When Cr3Sb5O16 (space group C2/c) is calculated with r2SCAN+U, the volume is 11 Å³ per atom.
We ran r2SCAN+rVV10 on KSnF3 (space group P212121) and found that its volume is 18 Å³ per atom. In the lab, KSnF3 (P-1) shows a volume of 19.00 Å³/atom (293 K, diffraction).
When ScAs (space group P63/mmc) is calculated with DFT (PBEsol), the volume is 20 Å³ per atom. In the lab, ScAs (Fm-3m) shows a volume of 20.39 Å³/atom (diffraction).
When CuSc5Hf2Ta8O32 (space group C2) is calculated with HSE06 hybrid DFT, the volume is 12 Å³ per atom.
When Mn2As (space group Pnma) is calculated with r2SCAN meta-GGA, the volume is 15 Å³ per atom. When Mn2As (P4/nmm) is measured, the volume is 14.86 Å³/atom (diffraction).
When La12Cu11Sb16 (space group P-4) is calculated with r2SCAN meta-GGA, the volume is 25 Å³ per atom.
We ran r2SCAN meta-GGA on rutile-type FeO2 and found that its volume is 10 Å³ per atom. Experimentally, FeO2 (P1) has a volume of 14.21 Å³/atom (diffraction).
When Fe7Rh2Ga (space group P4/mmm) is calculated with DFT (PBEsol), the volume is 12 Å³ per atom.
We ran r2SCAN+rVV10 on Rb3Gd2ScO6 (space group C2/m) and found that its volume is 16 Å³ per atom.
We ran r2SCAN+rVV10 on CuGeSbTe (space group P3m1) and found that its volume is 27 Å³ per atom.
We ran r2SCAN meta-GGA on NiRhAl2 (space group Fm-3m) and found that its volume is 13 Å³ per atom.
When hexagonal Mn5Ge3 (space group P63/mcm) is calculated with revTPSS, the volume is 13 Å³ per atom.
When PdO2 (space group Pnma) is calculated with r2SCAN meta-GGA, the volume is 11 Å³ per atom.
When bowieite (Rh2S3) is calculated with r2SCAN+rVV10, the volume is 16 Å³ per atom. As measured, it has a volume of 15.54 Å³/atom (diffraction).
When PdPtAg (space group P-3m1) is calculated with r2SCAN meta-GGA, the volume is 16 Å³ per atom.
When Ca16Sn15WO48 (space group R3) is calculated with B3LYP, the volume is 14 Å³ per atom.